{"compound": "Sb3V3N8", "space_group": "R3", "method": "PBE", "lattice parameter a [Å]": 9.965, "cell length c [Å]": 7.378}
{"compound": "MgY₂C₂", "space_group": "P-6m2", "method": "PBEsol", "lattice parameter a [Å]": 3.737, "cell length c [Å]": 7.395}
{"compound": "ordered Mg₀.₅Cd₀.₅S", "space_group": "P4/mmm", "system": "point defect P(S) (next to 2 Cd and 4 Mg), substitution level 1/16", "method": "r²SCAN", "lattice parameter a [Å]": 3.792, "cell length c [Å]": 5.333, "average bond length at the dopant site (6 nearest neighbors) [Å]": 2.653, "relative change in mean atomic volume [%]": 0.170}
{"compound": "Al₃B₄N₆P", "space_group": "Imm2", "system": "point defect C(N) (site 4 of 6), 16.7% C substitution", "method": "PBE", "lattice parameter a [Å]": 2.809, "cell length b [Å]": 2.955, "cell length c [Å]": 29.90, "average bond length at the dopant site (4 nearest neighbors) [Å]": 1.660, "relative change in mean atomic volume [%]": 3.093}
{"compound": "ordered W₀.₅Mo₀.₅Si₂", "space_group": "P2", "method": "r²SCAN", "lattice parameter a [Å]": 4.583, "cell length b [Å]": 7.942, "cell length c [Å]": 6.596, "∠(a, c) of the conventional cell [°]": 90.01}
{"compound": "WMoS₂Se₂", "space_group": "P-6m2", "system": "point defect Cr(Mo), substitution level 1/4", "method": "PBE+D3(BJ)", "remark": "doubtful", "lattice parameter a [Å]": 3.201, "cell length c [Å]": 12.38, "average bond length at the dopant site (6 nearest neighbors) [Å]": 2.336, "relative change in mean atomic volume [%]": -1.054}
{"compound": "Ir₄Ni₄Ge₃Si₅", "space_group": "Pm", "method": "PBEsol", "lattice parameter a [Å]": 5.936, "cell length b [Å]": 3.444, "cell length c [Å]": 10.61, "volumetric mass density [g/cm3]": 10.42, "mean NN distance [Å]": 2.354, "∠(a, c) of the conventional cell [°]": 90.05}
{"compound": "Ag₂O₃", "space_group": "Fdd2", "method": "PBE", "lattice parameter a [Å]": 10.58, "cell length b [Å]": 12.95, "cell length c [Å]": 3.868, "volumetric mass density [g/cm3]": 6.612, "mean NN distance [Å]": 2.001, "shortest interatomic distance [Å]": 1.978, "lab value": "a = 10.49, b = 12.869, c = 3.664 Å (diffraction, on the paper's own axes), density 7.084 g/cm³"}
{"compound": "Sc2AlN3", "space_group": "Cmc21", "system": "B substituting for Al, 1 in 6", "method": "PBEsol", "lattice parameter a [Å]": 10.69, "cell length b [Å]": 6.041, "cell length c [Å]": 4.493, "average bond length at the dopant site (4 nearest neighbors) [Å]": 1.768, "relative change in mean atomic volume [%]": -0.291}
{"compound": "TaMoN₂", "space_group": "P-3m1", "method": "PBEsol", "lattice parameter a [Å]": 2.863, "cell length c [Å]": 5.734, "volumetric mass density [g/cm3]": 12.44, "mean NN distance [Å]": 2.183, "shortest interatomic distance [Å]": 2.179}
{"compound": "ZrN", "space_group": "I4/mmm", "system": "ε_biaxial = -3%, strain plane (001)", "method": "PBE", "lattice parameter a [Å]": 3.153, "cell length c [Å]": 4.657}
{"compound": "MgAlB4", "space_group": "Immm", "system": "Hg substituting for Al, 1 in 4", "method": "r²SCAN", "lattice parameter a [Å]": 3.071, "cell length b [Å]": 5.293, "cell length c [Å]": 6.886, "average bond length at the dopant site (12 nearest neighbors) [Å]": 2.556, "relative change in mean atomic volume [%]": 5.381}
{"compound": "LuSc₂N₃", "space_group": "P-3m1", "system": "point defect C(N) (next to 6 Sc), 16.7% C substitution", "method": "PBEsol", "lattice parameter a [Å]": 3.225, "cell length c [Å]": 7.993, "average bond length at the dopant site (6 nearest neighbors) [Å]": 2.331, "relative change in mean atomic volume [%]": 1.863}
{"compound": "PbTiSe₃", "space_group": "R3m", "method": "rev-vdW-DF2", "lattice parameter a [Å]": 3.743, "cell length c [Å]": 30.78}
{"compound": "B2 AlRh", "method": "PBEsol", "lattice parameter a [Å]": 2.972, "lab value": "a = 2.981 Å (B2)"}
{"compound": "CdZnSnO₄", "space_group": "Imma", "method": "PBEsol", "lattice parameter a [Å]": 6.171, "cell length b [Å]": 6.414, "cell length c [Å]": 9.070}
{"compound": "Cs2PtI6", "space_group": "Fm-3m", "method": "PBEsol", "lattice parameter a [Å]": 11.29, "volumetric mass density [g/cm3]": 5.641, "mean NN distance [Å]": 2.976, "mean nearest-neighbour (NN) distance of cesium for a coordination number of 12 [Å]": 3.994, "lab value": "a = 11.361 Å (diffraction)"}
{"compound": "ordered Sn₀.₅Ge₀.₂₅Si₀.₂₅", "space_group": "Pmm2", "system": "point defect Sb(Ge), 12.5% Sb substitution", "method": "PBEsol", "lattice parameter a [Å]": 4.321, "cell length b [Å]": 4.285, "cell length c [Å]": 6.070, "average bond length at the dopant site (4 nearest neighbors) [Å]": 2.760, "relative change in mean atomic volume [%]": 1.810}
{"compound": "LiAuSn2", "space_group": "P-3m1", "system": "In substituting for Li, 1 in 9", "method": "r²SCAN", "lattice parameter a [Å]": 4.402, "cell length c [Å]": 5.532, "average bond length at the dopant site (8 nearest neighbors) [Å]": 3.013, "relative change in mean atomic volume [%]": 1.825}
{"compound": "cuprite-type Ag₂O", "system": "point defect F(O), substitution level 1/8", "method": "LDA", "lattice parameter a [Å]": 4.684, "average bond length at the dopant site (4 nearest neighbors) [Å]": 2.157, "relative change in mean atomic volume [%]": 2.924}
{"compound": "C15 HfW2", "space_group": "Fd-3m", "system": "Sc substituting for Hf, 1 in 8", "method": "r²SCAN", "lattice parameter a [Å]": 7.590, "average bond length at the dopant site (16 nearest neighbors) [Å]": 3.185, "relative change in mean atomic volume [%]": 0.117}
{"compound": "Li8SnO6", "space_group": "R-3", "system": "Pb substituting for Li (3-fold site), 12.5% Pb", "method": "PBEsol", "lattice parameter a [Å]": 5.769, "cell length c [Å]": 16.70, "average bond length at the dopant site (3 nearest neighbors) [Å]": 2.330, "relative change in mean atomic volume [%]": 22.52}
{"compound": "Cs₂PbSnBr₆", "space_group": "Fm-3m", "method": "r²SCAN", "lattice parameter a [Å]": 11.76, "volumetric mass density [g/cm3]": 4.370, "mean NN distance [Å]": 3.167, "mean nearest-neighbour (NN) distance of bromine for a coordination number of 2 [Å]": 2.941}
{"compound": "CaCd₂C₃N₆", "space_group": "C2/m", "method": "r²SCAN", "lattice parameter a [Å]": 6.218, "cell length b [Å]": 10.76, "cell length c [Å]": 5.324, "volumetric mass density [g/cm3]": 3.896, "mean NN distance [Å]": 1.523, "∠(a, c) of the conventional cell [°]": 112.8}
{"compound": "K2PtF6", "space_group": "P-3m1", "method": "PBEsol", "remark": "doubtful", "lattice parameter a [Å]": 5.713, "cell length c [Å]": 4.522, "lab value": "a = 5.76, c = 4.64 Å (trigonal)"}
{"compound": "O3-type NaRuO₂", "method": "PBE", "lattice parameter a [Å]": 3.101, "cell length c [Å]": 16.04, "volumetric mass density [g/cm3]": 5.821, "mean NN distance [Å]": 2.170, "shortest interatomic distance [Å]": 2.097, "lab value": "a = 3.018, c = 16.493 Å (diffraction)"}
{"compound": "8H-SiC", "space_group": "P6₃mc", "system": "point defect P(Si) (site 3 of 4), 4.17% P substitution", "method": "PBE", "lattice parameter a [Å]": 3.091, "cell length c [Å]": 20.20, "average bond length at the dopant site (4 nearest neighbors) [Å]": 1.830, "relative change in mean atomic volume [%]": -0.509}
{"compound": "YScIn₂N₄", "space_group": "R-3m", "system": "point defect Hf(Sc), substitution level 1/4", "method": "r²SCAN", "lattice parameter a [Å]": 3.332, "cell length c [Å]": 32.02, "average bond length at the dopant site (6 nearest neighbors) [Å]": 2.249, "relative change in mean atomic volume [%]": 0.312}
{"compound": "Rh₂Sn", "space_group": "Pnma", "system": "point defect Ga(Sn), substitution level 1/8", "method": "PBEsol", "lattice parameter a [Å]": 5.485, "cell length b [Å]": 4.179, "cell length c [Å]": 7.986, "average bond length at the dopant site (10 nearest neighbors) [Å]": 2.667, "relative change in mean atomic volume [%]": -1.520}
{"compound": "ordered Hf₀.₅Ti₀.₅S₂", "space_group": "Pc", "method": "PBE", "lattice parameter a [Å]": 5.970, "cell length b [Å]": 6.245, "cell length c [Å]": 6.026, "volumetric mass density [g/cm3]": 5.243, "mean NN distance [Å]": 2.453, "∠(a, c) of the conventional cell [°]": 90.83}
{"compound": "TiSnS₄", "space_group": "P-3m1", "system": "point defect N(S) (next to 3 Ti), biaxial ε_∥ = -0.8% on (0001), doping level 1/16", "method": "PBE+D3(BJ)", "lattice parameter a [Å]": 3.503, "cell length c [Å]": 11.12, "average bond length at the dopant site (3 nearest neighbors) [Å]": 1.938, "relative change in mean atomic volume [%]": -2.624}
{"compound": "BAlN₂", "space_group": "P-4m2", "system": "point defect O(N), -1% biaxial strain in the (001) plane (indexed on the ordered cell), 12.5% O doping", "method": "PBEsol", "lattice parameter a [Å]": 2.769, "cell length c [Å]": 4.185, "average bond length at the dopant site (4 nearest neighbors) [Å]": 1.911, "relative change in mean atomic volume [%]": 0.515}